First-principles data

compound  space group  experiment  theory  remark  E_form [eV/atom]
SnSiC2  I-42d  -  rev-vdW-DF2  doubtful: it includes the strain energy of another functional's geometry  0.32
Zn₂SeTe  P3m1  -  SCAN  doubtful: it includes the strain energy of another functional's geometry  -0.59
GaInO₃  R3̄  -  PBEsol  -  -1.79
Al4PBi2Sb  P3m1  -  PBE  -  -0.07
Mn₆MgGe₆  P6/mmm  -  LDA  doubtful: it includes the strain energy of another functional's geometry  -0.11
HfZrV2S8  C2/m  -  LDA  doubtful: it includes the strain energy of another functional's geometry  -1.29
SnSi₃O₈  Immm  -  r²SCAN  -  -2.50
Sn₃SiGe₄  P3m1  -  LDA  doubtful: it includes the strain energy of another functional's geometry  0.11
NiIrSi₂  Pmm2  -  LDA  doubtful: it includes the strain energy of another functional's geometry  -0.60
HfTiSi2  Pmc21  -  SevenNet-l3i5 (machine-learned potential)  -  -0.79
W₂ZrHfO₈  C222  -  PBEsol  doubtful: it includes the strain energy of another functional's geometry  -2.51
GaYO₃  R3̄c  -  PBE  -  -2.63
B2 RuAl  Pm-3m  formation enthalpy = -124.1 kJ/mol (powder, direct synthesis calorimetry)  PET-MAD-S 1.6 (machine-learned potential)  -  -0.71
Mn2SSe  P3m1  -  PET-OMat-S (machine-learned potential)  not the ground state  -0.44
Cd₈SeS₃Te₄  P3m1  -  PBE  doubtful: it includes the strain energy of another functional's geometry  -0.51
ZnIrHfCa  F4̄3m  -  PBEsol  -  -0.31